{"formula": "Na2Be4(B2O5)(BO3)2", "sg": "No. 1", "xc": "r2SCANh", "calculated least direct gap [eV]": 6.57}
{"formula": "BGSe", "sg": "No. 7", "xc": "r2SCANh", "calculated least direct gap [eV]": 2.68, "expt.": "band gap = 2.73 eV"}